First-principles data

Q: What does r2SCAN give for HZnOF in Pnma ([100], [010] shear strain component = +3%)?
A: The min. optical phonon freq. at Γ (imag. as negative) is 70.47 cm⁻¹.

Q: What does r2SCAN give for LaAl₂Ge₂ in P3̄m1?
A: The min. optical phonon freq. at Γ (imag. as negative) is 101.1 cm⁻¹.

Task: estimate the PET-OMat-S (machine-learned potential) result for ScRhNiCd in F4̄3m.
Answer: min. optical phonon freq. at Γ (imag. as negative) 139.4 cm⁻¹

Task: estimate the HSE06 result for RhPb₂ in I4/mcm (cell parameters taken from RhSn₂).
Answer: min. optical phonon freq. at Γ (imag. as negative) 85.17 cm⁻¹

Task: estimate the r2SCAN+D3(BJ) result for zinc aluminate spinel (uniaxial strain ε = -2.25% along [111]).
Answer: min. optical phonon freq. at Γ (imag. as negative) 196.1 cm⁻¹, mean clamped-ion dielectric constant 3.207, isotropically averaged refractive index n(λ → ∞) 1.791 and double refraction (ne − no) -0.015
Experiment gives unstrained ZnAl2O4 (Fd-3m) a refractive index of 1.775 (powder, at 589 nm, grain immersion in white light).

Task: estimate the GFN1-xTB (tight binding) result for TiIr₇ in Fm3̄m (-1% isotropic strain within the (001) plane).
Answer: min. optical phonon freq. at Γ (imag. as negative) 84.02 cm⁻¹

Q: What does PBEsol give for BaIrNiCu in R3m?
A: The min. optical phonon freq. at Γ (imag. as negative) is 49.51 cm⁻¹.

Q: What does r2SCAN give for ZnPbSn₂P₃Sb in P1 (+0.5% isotropic strain within the (100) plane)?
A: The min. optical phonon freq. at Γ (imag. as negative) is 55.95 cm⁻¹.

Task: estimate the AM05 result for Mg3Sc2Os in P4/mmm.
Answer: min. optical phonon freq. at Γ (imag. as negative) 94.03 cm⁻¹

Task: estimate the BLYP result for Ta₂CrIr in P4/mmm (-3.6% isotropic strain within the (001) plane).
Answer: min. optical phonon freq. at Γ (imag. as negative) 93.12 cm⁻¹

Task: estimate the HSE06 result for YTi2N3 in I4/mmm.
Answer: min. optical phonon freq. at Γ (imag. as negative) 173.8 cm⁻¹

Q: What does HSE06 give for CuZn2GaTe4 in I-42m (-0.8% biaxial strain in the (100) plane)?
A: The min. optical phonon freq. at Γ (imag. as negative) is 56.92 cm⁻¹.

Task: estimate the r2SCAN result for scheelite-type CaMoO4 in I41/a (+2% biaxial strain in the (001) plane).
Answer: min. optical phonon freq. at Γ (imag. as negative) 121.8 cm⁻¹, mean clamped-ion dielectric constant 3.685, isotropically averaged refractive index n(λ → ∞) 1.920 and double refraction (ne − no) -0.002
In experiments on unstrained CaMoO4 (powellite, I41/a), the refractive index is 1.97 (at 589 nm, anisotropic crystal) and the size of the birefringence is 0.011 (at 589 nm).

Task: estimate the HSE06 result for YGaAl₂N₄ in Pmm2 (uniaxial strain ε = +1.2% along [010]).
Answer: min. optical phonon freq. at Γ (imag. as negative) 134.3 cm⁻¹

Task: estimate the PBEsol result for MgAuZn₂Se₄ in I4̄2m (+2.4% isotropic strain within the (001) plane).
Answer: min. optical phonon freq. at Γ (imag. as negative) 37.83 cm⁻¹

Task: estimate the PET-OMat-S (machine-learned potential) result for D022 NbPd3 in I4/mmm.
Answer: min. optical phonon freq. at Γ (imag. as negative) 145.9 cm⁻¹

Q: What does r2SCAN give for Sc₃In in P6₃/mmc (cell parameters taken from Ti₃In)?
A: The min. optical phonon freq. at Γ (imag. as negative) is 82.83 cm⁻¹.

Task: estimate the MACE-MPA-0 (machine-learned potential) result for Y₃Sc₂AlN₆ in C2/m.
Answer: min. optical phonon freq. at Γ (imag. as negative) -311.0 cm⁻¹

Q: What does PBEsol give for Sc₂Ni₂Si in Immm?
A: The min. optical phonon freq. at Γ (imag. as negative) is 162.8 cm⁻¹.

Task: estimate the PBEsol result for NaZn2GaO4 in I-42m (-1% biaxial strain in the (110) plane).
Answer: min. optical phonon freq. at Γ (imag. as negative) 137.8 cm⁻¹, mean clamped-ion dielectric constant 4.035 and isotropically averaged refractive index n(λ → ∞) 2.009

Task: estimate the r2SCAN result for GaNbO₄ (gallium niobate) in Cmcm.
Answer: min. optical phonon freq. at Γ (imag. as negative) 132.8 cm⁻¹, mean clamped-ion dielectric constant 3.873 and isotropically averaged refractive index n(λ → ∞) 1.968

Task: estimate the PBEsol result for HfV₅ in Cmmm.
Answer: min. optical phonon freq. at Γ (imag. as negative) 49.24 cm⁻¹

Q: What does r2SCAN+rVV10 give for MoSeTe in P3̄m1?
A: The min. optical phonon freq. at Γ (imag. as negative) is 18.72 cm⁻¹.

Task: estimate the PBEsol result for W₅Fe in P4/mmm.
Answer: min. optical phonon freq. at Γ (imag. as negative) 85.87 cm⁻¹

Task: estimate the r2SCAN result for Sr₂HfO₄ in Pbam (-1.5% isotropic strain within the (001) plane).
Answer: min. optical phonon freq. at Γ (imag. as negative) 59.44 cm⁻¹

Task: estimate the rev-vdW-DF2 result for 1T-niobium ditelluride in P3̄m1 (uniaxial strain ε = -0.5% along [11̄00]).
Answer: min. optical phonon freq. at Γ (imag. as negative) 106.1 cm⁻¹

Task: estimate the r2SCAN result for MgSc₃N in Pm3̄m.
Answer: min. optical phonon freq. at Γ (imag. as negative) 195.3 cm⁻¹

Task: estimate the HSE12 result for Co in Pm-3n (remark: doubtful: the run may have ended in a false, metastable or unconverged electronic or spin state).
Answer: min. optical phonon freq. at Γ (imag. as negative) -567.3 cm⁻¹

Task: estimate the MACE-MPA-0 (machine-learned potential) result for MoB₃ (molybdenum triboride) in R3̄m.
Answer: min. optical phonon freq. at Γ (imag. as negative) 183.5 cm⁻¹

Task: estimate the PET-OMat-S (machine-learned potential) result for kesterite-type Cu₂ZnGeTe₄.
Answer: min. optical phonon freq. at Γ (imag. as negative) 52.98 cm⁻¹

Q: What does r2SCAN give for Co2RhNi3Mg6 in Immm (+1% biaxial strain in the (001) plane)?
A: The min. optical phonon freq. at Γ (imag. as negative) is 81.51 cm⁻¹.

Q: What does SOGGA give for stannite Cu2CdSnSe4 in I-42m (-3.6% biaxial strain in the (100) plane)?
A: The min. optical phonon freq. at Γ (imag. as negative) is 27.37 cm⁻¹.